Computed values

Experimentally, Sn (I41/amd) has a volume of 27.05 Å³/atom (diffraction). PET-OMAD-S (machine-learned potential) predicts that BC8 Sn has a cell volume per atom of 31.3 Å³/atom.